Formula  Symmetry  Case  Theory  Result  expt.
HfZr3Hg2  P4mm  on the lattice of HfZr3Pt2  HISS  density of states within about 0.2 eV of the Fermi energy 0.521 states/eV per atom  -
CaLaAu4  Imm2  -  r²SCAN+SOC  density of states within about 0.2 eV of the Fermi energy 0.551 states/eV per atom  -
GeNi₂Sc₂  Immm, no. 71  +1% biaxial strain in the (010) plane  PBEsol  density of states within about 0.2 eV of the Fermi energy 0.761 states/eV per atom; strain-induced change in total energy 2.097 meV atom⁻¹; mean in-plane stress σ_∥ (positive = tensile) 2.203 GPa  -
NiRu₂W  P4/mmm, no. 123  +2% uniaxial strain along [001], other dimensions held  PBEsol  density of states within about 0.2 eV of the Fermi energy 0.636 states/eV per atom; average electron speed at the Fermi level 4.309 10⁵ m/s; strain-induced change in total energy 7.216 meV atom⁻¹; uniaxial stress σ (positive in tension) 8.655 GPa  -
Br₆CsW  R-3m, no. 166  +3% biaxial strain in the (0001) plane  LDA  density of states within about 0.2 eV of the Fermi energy 1.084 states/eV per atom; strain-induced change in total energy 9.087 meV atom⁻¹; mean in-plane stress σ_∥ (positive = tensile) 1.418 GPa  -
Ba₂Ge₄Pt₂SbSn  Amm2, no. 38  -  HSE03+SOC  density of states within about 0.2 eV of the Fermi energy 0.301 states/eV per atom  -
Ba₂LiPd  R3m, no. 160  -  MVS  density of states within about 0.2 eV of the Fermi energy 0.962 states/eV per atom; average electron speed at the Fermi level 2.863 10⁵ m/s  -
rock-salt NZr  -  +3% biaxial strain in the (111) plane, other dimensions held  TM  density of states within about 0.2 eV of the Fermi energy 0.354 states/eV per atom; average electron speed at the Fermi level 9.517 10⁵ m/s; intraband plasma frequency ω_p (isotropic average) 8.306 eV; intraband plasma energy for polarisation parallel to the basal plane 8.293 eV; c-axis unscreened plasma energy 8.331 eV; ρ_0λ averaged over transport directions 7.023 10⁻¹⁶ Ω m²  NZr (Fm-3m): plasma energy 8.08 eV (film, Drude-Lorentz fit to a published dielectric function), plasma energy 7.35 eV (film, 295 K, Drude-Lorentz fit to published optical spectra), plasma energy 8.07 eV (film, 295 K, Drude-Lorentz fit to published optical spectra)
Pd5InGe  P4/mmm  -  LDA  density of states within about 0.2 eV of the Fermi energy 0.330 states/eV per atom  -
RuTiV₂  F-43m, no. 216  -  HSE06  density of states within about 0.2 eV of the Fermi energy 0.952 states/eV per atom; average electron speed at the Fermi level 4.434 10⁵ m/s; second-order elastic constant C11 300.4 GPa; second-order elastic constant C12 185.0 GPa; second-order elastic constant C44 -27.22 GPa  -
BNb  Pnma, no. 62  -  r2SCAN  density of states within about 0.2 eV of the Fermi energy 0.209 states/eV per atom; G_VRH 209.7 GPa; VRH Young's modulus 500.9 GPa; Hill-averaged Poisson ratio 0.195; longitudinal sound speed in the polycrystalline material 8.566 km/s; polycrystalline transverse sound velocity 5.275 km/s  -
AuCa₂NRh  P4/mmm, no. 123  -  SG4  density of states within about 0.2 eV of the Fermi energy 0.383 states/eV per atom  -
LaPt2GaGe  I4mm  -  r²SCAN+SOC  density of states within about 0.2 eV of the Fermi energy 0.679 states/eV per atom  -
GaMgPd₂  Fm-3m, no. 225  -  r2SCAN  density of states within about 0.2 eV of the Fermi energy 0.372 states/eV per atom; average electron speed at the Fermi level 9.216 10⁵ m/s; intraband plasma frequency ω_p (isotropic average) 7.817 eV; ρ_0λ averaged over transport directions 7.951 10⁻¹⁶ Ω m²  -
B₂Co₂MnNi  Fmm2, no. 42  -  PBEsol  density of states within about 0.2 eV of the Fermi energy 0.998 states/eV per atom; spin polarisation of the electronic states near the Fermi level -40.28 %; G_VRH 109.7 GPa; VRH Young's modulus 287.0 GPa; largest atomic spin magnetic moment 2.305 μ_B; Hill-averaged Poisson ratio 0.308  -
CoSi₂Zr₂  C2/m, no. 12  +0.8% uniaxial strain along [010]  r2SCAN  density of states within about 0.2 eV of the Fermi energy 0.668 states/eV per atom; strain-induced change in total energy 0.582 meV atom⁻¹; uniaxial stress σ (positive in tension) 1.538 GPa  -